DFT results

C6H8N2 in P21/c, at 4.5 GPa / PET-MAD-S 1.6+D3(BJ) (machine-learned potential) / average volume per atom 7.0 Å3/atom [measured: C6H8N2 (P21/c) at ambient pressure: volume 9.22 Å³/atom (183 K, diffraction)]
Pt5Si3 in Pbam / r²SCAN+SOC / density of states within about 0.4 eV of the Fermi energy 0.295 states/eV per atom
Al2Fe3Ti in P4/mmm, -3.6% biaxial strain parallel to (001) / EAM (force field) (remark: doubtful: it relaxed to a cell whose proportions differ from the given one's by over 8%) / strain energy per atom -13.44 meV/atom / half-trace of the in-plane stress tensor (compression negative) 4.924 GPa
Na2Pt4SeS5 in Cm / r2SCAN / calculated bandgap 1.07 eV
AlTlCu2Se4 in C2 / r2SCAN / density ρ 5.933 g/cm^3 / mean distance to the closest neighbouring atom 2.451 angstrom
TlCrF6 in R-3 / PBEsol+SOC / magnetic moment 0.12 μB per atom
BiSn3Pt4Ba2 in P-4m2 / HSE06 / density of states within about 0.2 eV of the Fermi energy 0.452 states/eV per atom
Cu4Ni in P42/m, external pressure of 4 GPa / r2SCAN / average volume per atom 11.0 Å3/atom